r2SCAN run on Ag₃Pd (I4/mmm, no. 139) finished: average volume per atom = 16.6 Å3/atom
HISS run on Ag₄KCsRb₂S₄ (C2/m, no. 12), +2% (100) biaxial strain finished: average volume per atom = 28.1 Å3/atom
PBEsol run on tellurium (P3₁21, no. 152) (remark: doubtful: it relaxed to a cell whose proportions differ from the given one's by over 8%) finished: average volume per atom = 32.1 Å3/atom [measured: volume = 33.99 Å³/atom (diffraction)]
MACE-MPA-0 (machine-learned potential) run on IrRu₇ (Fmm2, no. 42) finished: average volume per atom = 13.9 Å3/atom